First-principles data

With r²SCAN, we obtain for SrNiZnGe2 [I4mm] a mean density of states in a window of roughly ±0.2 eV centred on EF of 0.429 states/eV per atom, an isotropically averaged Drude plasma energy of 5.081 eV, an intraband plasma energy for polarisation parallel to the basal plane of 5.405 eV, a Drude plasma frequency for light polarized along c of 4.361 eV, a direction-averaged ρλ of 13.07 10⁻¹⁶ Ω m² and an ab-plane ρ × λ of 11.42 10⁻¹⁶ Ω m². Calculations on TiVTaS6 [P3m1] with BEEF-vdW (remark: doubtful: it relaxed to a cell whose proportions differ from the given one's by over 8%) yield a mean density of states in a window of roughly ±0.2 eV centred on EF of 0.403 states/eV per atom, a spin polarization near the Fermi level of 32.27 % and a maximum site-projected spin moment of 1.124 μ_B. With r²SCAN, we obtain for Rb2SrSnPbSe4 [Cm] (remark: doubtful) a hole effective mass mh* harmonically averaged over directions of 0.809 mₑ. With r²SCAN, we obtain for Hf3Co4Zn [R-3m] a magnetic moment of 0.27 Bohr magnetons per atom. With rev-vdW-DF2, we obtain for RePt8 [I4/mmm] a volume of 15.3 Å3/atom. Calculations on Ti2RuZn [P4/mmm] with HSE06 yield a frequency of the lowest Γ-point optical mode (negative values denote imaginary frequencies) of 158.4 cm-1. With GGA-PBEsol, we obtain for LiPd2Sn [Fm-3m] a formation enthalpy of -0.66 eV per atom. Calculations on marcasite FeS2 (+1.5% biaxial strain in the (001) plane) with r²SCAN yield a maximum first-shell bond length around sulfur of 2.260 angstrom and an ε⊥ (normal to the (001) plane) of -0.662 %. With r²SCAN, we obtain for D022 VPt3 a magnetic moment of 0.26 Bohr magnetons per atom. When it is measured, the saturation moment per atom is 0.025 μB (4.2 K, high-field magnetization to 150 kOe). Calculations on NiAsS4 [C2/m] with r2SCAN+rVV10 yield a formation enthalpy of -0.24 eV per atom. With BEEF-vdW, we obtain for KAu2PSe4 [I222] (at 4.5 GPa) a volume of 25.2 Å3/atom. With GGA-PBEsol, we obtain for BaAuO2 [P63/mmc] a volume of 22.6 Å3/atom.